We ran revPBE on the neutral Cd self-interstitial in inverse spinel dicadmium stannate [#74] (calculated in a cell of 28 atoms) (remark: doubtful) and found that its net spin moment of the cell is 0.000 μB. We ran DFT-LDA on elemental silicon [#63] and found that its calculated band gap is 0.34 eV. Experimentally, Si (adamantine, Fd-3m) has a band gap of 1.12 eV (300 K). We ran HSE06@PBE on the (110) surface of rock-salt AgCl [Fm-3m] (9.6 Å film) and found that its calculated smallest direct gap is 2.496 eV. Experiment gives bulk AgCl (Fm-3m) a smallest direct gap of 5.15 eV. When YNi5 [#191] is calculated with DFT (PBE), the energy of formation is -0.34 eV per atom. When it is measured, the formation enthalpy is -204 kJ/mol (298 K, aluminium solution calorimetry). When ordered AlAs0.25Sb0.75 [#8] is calculated with DFT-LDA, the hole mass (harmonic mean over directions) is 0.185 m_e. We ran HSE06 hybrid DFT on a free-standing 2D crystal of GST-124 [#160] (1-layer slab) and found that its calculated band gap is 0.60 eV. When wurtzite AlAs [P63mc] is calculated with optB88-vdW, the calculated band gap is 1.87 eV. Measurements on AlAs (F-43m) find a band gap of 2.16 eV (approximate). When the (001) surface of Li9Al4 [#12] (15.5 Å slab) is calculated with DFT (PBE), the work function is 2.89 eV. When the neutral O interstitial in ordered Ge2.5Si0.5N4 [#6] (calculated in a cell of 28 atoms) is calculated with DFT (PBE), the calculated widest gap near the Fermi level is 2.242 eV and the calculated gap between filled and empty levels is 2.242 eV. When HfSiS [#129] (ε_biaxial = -1%, strain plane (001)) is calculated with r2SCAN meta-GGA, the calculated gap between filled and empty levels is 0.141 eV. When NaLiH4O2Cl2 [#63] is calculated with r2SCAN meta-GGA (remark: doubtful: the cell and its end members may not have kept one structure), the energy of mixing from LiH2OCl and NaH2OCl in the Cmcm structure is 4.449 meV/atom. When a free-standing 2D crystal of SnCuO2 [#99] (1-layer slab) is calculated with DFT-LDA (remark: doubtful), the work function is 5.50 eV. When Cd4Mg4Se3Te5 [#6] is calculated with r2SCAN meta-GGA, the density is 4.654 g/cm³, the mean distance to the nearest neighbour is 2.686 Å, the lattice constant a is 7.732 Å, the lattice constant b is 4.489 Å, the lattice constant c is 14.85 Å and the β of the conventional cell is 100.2 °. We ran AM05 on the (010) surface of Fe2Co [#69] (7.9 Å slab) and found that its work function is 4.63 eV. When C substituting for N (4-fold site) in AlBN2 [Pm] (1 in 16) is calculated with r2SCAN meta-GGA, the net spin moment of the cell is 0.998 μB and the largest spin moment on one atom is 0.349 μB. When the (010) surface of BiSb3Se2Te4 [#8] (4.2 Å slab) is calculated with DFT (PBE), the mean distance to the nearest neighbour is 2.724 Å, the distance between the film's outermost nuclei is 4.991 Å and the shortest distance between two atoms is 2.574 Å. We ran RPBE+D3 on the (110) surface of B3 aluminium antimonide (13.1 Å slab) (remark: doubtful: it includes the strain energy of another functional's geometry) and found that its surface energy is 0.72 J/m². When a neutral Zr vacancy defect in rock-salt zirconium(III) nitride [#225] (calculated in a cell of 32 atoms) is calculated with DFT (PBEsol), the density of states within about 0.4 eV of the Fermi level is 0.318 states/eV per atom. When NiCu [#187] is calculated with DFT (PBE) (remark: doubtful), the density of states within about 0.4 eV of the Fermi level is 0.972 states/eV per atom and the spin polarisation near the Fermi level is -13.74 %. We ran PBE+D3(BJ) on the (11-20) surface of Li4CdP2 [R-3m] (6.6 Å film) (remark: doubtful: it includes the strain energy of another functional's geometry) and found that its surface energy is 0.73 J/m². When a Sb-on-Ti substitution (site 1 of 2) in BaSr2Ti3O9 [#164] (site fraction 1/9) is calculated with revPBE (remark: doubtful: it includes the strain energy of another functional's geometry), the substitution energy is 7.10 eV. When a neutral Te-on-Pb antisite in rock-salt PbTe [Fm-3m] (32-atom cell, Te-rich) is calculated with DFT-LDA, the defect formation energy is 0.76 eV. We ran DFT (PBEsol) on the neutral H self-interstitial in cubic lanthanum dihydride (48-atom cell, H-rich growth conditions) and found that its defect formation energy is -0.62 eV. When a (101) thin film of MoCo (~8 Å thick ({111} of the parent cubic lattice), outermost Co replaced by Ir) is calculated with r2SCAN+SOC, the work function is 5.27 eV. We ran MACE-MPA-0 (machine-learned potential) on the (11-20) surface of CuZn [#166] (7.8 Å slab) and found that its surface energy is 1.13 J/m². When NbC [F-43m] is calculated with DFT (PBEsol), the lattice constant a is 4.800 Å, the density is 6.300 g/cm³, the mean distance to the nearest neighbour is 2.079 Å and the shortest distance between two atoms is 2.079 Å. In the lab, NbC (face-centred cubic, Fm-3m) shows a density of 7.85 g/cm³. We ran HSE06@PBE on the (110) surface of Sr2HfSiO6 [#225] (10.9 Å slab) and found that its calculated smallest direct gap is 2.903 eV. We ran PBE+D3(BJ) on the neutral O interstitial in ordered Hf0.5Zr0.5S2 [#164] ((0001) biaxial strain ε = +1.5%, 24-atom cell, relative to the pure elements) and found that its defect formation energy is -1.30 eV. We ran DFT (PBE) on a neutral Ca vacancy defect in calcite calcium carbonate (40-atom cell, μ_i = μ_i(pure element)) (remark: doubtful: it includes the strain energy of another functional's geometry) and found that its defect formation energy is 9.79 eV. We ran PET-MAD-S 1.6 (machine-learned potential) on Mg2SeS [Cm] and found that its shear modulus (Hill average) is 18.33 GPa, its Young's modulus (Hill average) is 49.23 GPa, its energy of mixing from MgSe and MgS in the P63mc structure is 2.529 meV/atom, its Poisson's ratio (Hill average) is 0.343, its longitudinal speed of sound in a polycrystal is 5.322 km/s and its transverse speed of sound in a polycrystal is 2.602 km/s. When the (100) surface of tetragonal yttrium oxide fluoride (7.6 Å slab) is calculated with DFT (PBEsol), the calculated band gap is 4.07 eV. In the lab, bulk YOF (R-3m) shows a band gap of 7.2 eV (powder). We ran DFT (PBEsol) on Al2SiO5 [#58] and found that its energy of formation is -3.05 eV per atom. Experiment gives it a formation enthalpy of -2590.3 kJ/mol (andalusite, 298 K).